Simulation summary

Within PBEsol, ZrCo3 in Pm-3m (on the lattice of ZrIr3) is found to have an elastic constant C12 of 54.97 GPa, an elastic constant C44 of 51.07 GPa, a largest spin moment on one atom of 1.106 μB, a Poisson's ratio (Hill average) of 0.275, a longitudinal speed of sound in a polycrystal of 4.067 km/s and a transverse speed of sound in a polycrystal of 2.267 km/s.
Fe5Al3 in Cmmm (-1.5% uniaxial strain along [001]) was studied in PET-OMat-S (machine-learned potential), where its energy relative to the unstrained cell equals 1.845 meV/atom and its uniaxial stress, positive in tension equals -3.353 GPa.
CoYKCl6 in No. 149 was studied in PBEsol+SOC, where its magnetic moment equals 0.33 μB/atom.
Al4NiRu3 in No. 65 (+0.8% uniaxial strain along [001]) was studied in BLYP, where its calculated band gap equals 0.00 eV.
Within HSE06, L10 PtCo in No. 123 (-0.75% biaxial strain in the (001) plane) is found to have a magnetic moment of 1.26 μB/atom. As measured, unstrained PtCo (P4/mmm) has a net moment of 1.2 μB/atom.
Within BEEF-vdW, monoclinic NiCo2Se4 in C2/m is found to have a formation energy of -0.24 eV/atom.
Sr4ZnCdPb4O2S12 in P-4 was studied in HSE06, where its elastic constant C33 equals 74.04 GPa, its elastic constant C44 equals 15.13 GPa, its Poisson's ratio (Hill average) equals 0.299, its longitudinal speed of sound in a polycrystal equals 3.673 km/s, its transverse speed of sound in a polycrystal equals 1.968 km/s and its elastic Debye temperature equals 219.6 K.
Pt3NbS3Se5 in No. 156 (+2.25% uniaxial strain along [0001]) was studied in r²SCAN, where its density of states within about 0.4 eV of the Fermi level equals 0.292 states/eV per atom.
InSn4AuSb4 in No. 3 (at 6 GPa) was studied in PBEsol, where its longest distance from Au to its first shell of neighbours equals 2.873 Å and its change in volume equals -7.927 %.
cadmium metaborate in No. 87 (-1.2% uniaxial strain along [001]) was studied in rev-vdW-DF2, where its hole mass (harmonic mean over directions) equals 1.618 m_e.
PtZnLu2O6 in No. 12 was studied in MACE-MPA-0 (machine-learned potential), where its lowest optical phonon at the zone centre (negative if imaginary) equals -89.18 cm⁻¹.
POI3 in No. 31 was studied in rev-vdW-DF2, where its hole mass (harmonic mean over directions) equals 0.984 m_e.
Within PBEsol, Al2BAs3 in No. 44 (+0.75% shear strain between [001] and [100]) is found to have a lowest optical phonon at the zone centre (negative if imaginary) of 88.61 cm⁻¹.
NiLaO6Br in No. 149 was studied in CHGNet 0.3.0 (machine-learned potential) (remark: not the ground state), where its elastic constant C44 equals 32.64 GPa, its Poisson's ratio (Hill average) equals 0.386, its longitudinal speed of sound in a polycrystal equals 5.674 km/s, its transverse speed of sound in a polycrystal equals 2.447 km/s and its elastic Debye temperature equals 350.3 K.
CdSnSSe in P63mc was studied in rev-vdW-DF2, where its median energy of the optical transitions equals 3.323 eV.
Al2AuIn3Sb6 in No. 25 was studied in PET-MAD-S 1.6 (machine-learned potential), where its formation energy equals -0.14 eV/atom.
Within PBEsol, Bi2Zr3Sb in No. 63 is found to have a bulk modulus of 99 GPa.
Within B1WC, CaBa4O5 in No. 87 (on the lattice of Sr4CaO5) is found to have a calculated smallest direct gap of 3.240 eV.
Within r²SCAN, CrSb2O6 in No. 136 is found to have a magnetic moment of 0.34 μB/atom.
Al4GaNP4 in Imm2 was studied in PBEsol, where its volume equals 18.1 Å³/atom.
Within PBEsol, Hg2Cd2MgTe5 in No. 119 (+2% uniaxial strain along [001], other dimensions held) is found to have an energy relative to the unstrained cell of 2.047 meV/atom and a uniaxial stress, positive in tension of 0.973 GPa.
Within PBEsol, Mg3HgZn3S7 in R3m is found to have a volume of 21.5 Å³/atom.
GaB2P2Sb in No. 156 was studied in PBE0, where its calculated band gap equals 1.55 eV.
Sc2Sr4C in No. 141 was studied in PET-MAD-S 1.6 (machine-learned potential), where its volume equals 35.3 Å³/atom.
GaAlS2 in No. 8 (on the lattice of AlGaSe2) was studied in LDA, where its hole mass (harmonic mean over directions) equals 0.837 m_e.
Within rev-vdW-DF2, bismuth disulfide in No. 12 is found to have a volume of 23.9 Å³/atom.
Sr6CSeCl6 in No. 123 was studied in PBEsol, where its bulk modulus equals 37 GPa.
NiPd3Au3Al in C222 was studied in SevenNet-0 (machine-learned potential) (remark: doubtful: it relaxed to a cell whose proportions differ from the given one's by over 8%), where its volume equals 15.6 Å³/atom.
Within MS1, NaCl-type indium(III) arsenide (at 2 GPa) is found to have a density of states within about 0.2 eV of the Fermi level of 0.534 states/eV per atom and a mean Fermi velocity of 8.820 10⁵ m/s.
Within r²SCAN, ZnHg4Se2Te3 in C2/m is found to have a lattice constant a of 13.81 Å, a lattice constant b of 4.165 Å, a lattice constant c of 10.27 Å, a density of 9.068 g/cm³, a mean distance to the nearest neighbour of 2.821 Å and a β of the conventional cell of 119.2 °.
W5Rh in P4/mmm was studied in PBEsol, where its lowest optical phonon at the zone centre (negative if imaginary) equals 89.23 cm⁻¹.
Ni4CoHf in No. 216 was studied in r²SCAN (remark: doubtful: it includes the strain energy of another functional's geometry), where its formation energy equals -0.31 eV/atom.